Calculated properties

BaSr2Ti3O9 (space group P-3m1), +1.5% biaxial strain in the (0001) plane by DFT (r2SCAN) -> volume 13 Å³/atom
InBP2 (space group R3m) by DFT (PBE) -> volume 18 Å³/atom
GaIn3N4 (space group Pm), ε_biax = -1% in the (010) plane by DFT (PBEsol) -> volume 14 Å³/atom
PtRuHfSi2 (space group I-4m2) by MS2 -> volume 15 Å³/atom
TiWO4 (space group Pmn2_1), 8 GPa by DFT (r2SCAN) -> volume 11 Å³/atom
Pd3Li (space group Pm-3m) by PET-OMat-S (machine-learned potential) -> volume 15 Å³/atom
CdGeP2 (space group R3m), -3% biaxial strain in the (0001) plane by DFT (LDA) -> volume 21 Å³/atom [experiment: unstrained CdGeP2 (I-42d): volume = 22.15 Å³/atom (diffraction)]
Si2GeSn (space group P3m1) by DFT (PBEsol) -> volume 24 Å³/atom